DFT results

At the WC level, tetragonal CoAgZn2 (#123) (-0.5% biaxial strain in the (001) plane) shows a calculated band gap of 0.0 eV.

At the PBE+D3(BJ) level, Li3Ag (I4/mmm) shows a bulk modulus of 32 GPa.

At the PBE+D3(BJ) level, trigonal Hf2S3Se (#156) (+3% biaxial strain in the (0001) plane, other dimensions held) shows a mean electron effective mass of 0.72 m_e.

According to DFT (PBEsol), a freestanding sheet of Bi2Te2Se (-0.75% biaxial strain in its plane) has a mean electron effective mass of 0.09 m_e.

According to MACE-MPA-0 (machine-learned potential), SnO2 (P3221) has a bulk modulus of 5 GPa. In the lab, SnO2 (rutile, P42/mnm) shows a bulk modulus of 212.3 GPa.

At the RPBE level, rocksalt yttrium monosulfide (#225) shows an elastic constant C44 of 21.94 GPa, a Poisson's ratio (Hill average) of 0.297, a longitudinal speed of sound in a polycrystal of 5.532 km/s, a transverse speed of sound in a polycrystal of 2.971 km/s and an elastic Debye temperature of 354.5 K. In experiments on it, the C44 is 30 GPa, the Poisson's ratio is 0.284 (NaCl type, polycrystal), the longitudinal speed of sound is 5794 m/s (NaCl type, polycrystal), the transverse speed of sound is 3.18 km/s (from the elastic constants, on a single crystal) and the Debye temperature is 358 K (single crystal, calorimetric, low-temperature specific heat).

According to revPBE+D3(BJ), trigonal selenium (#152) (-2.4% biaxial strain in the (0001) plane) has an energy relative to the unstrained cell of 3.794 meV/atom and a mean in-plane stress, positive in tension of -1.191 GPa.

According to DFT (PBEsol), rhombohedral Sn2GeSi (#160) has a formation energy of 0.1 eV/atom.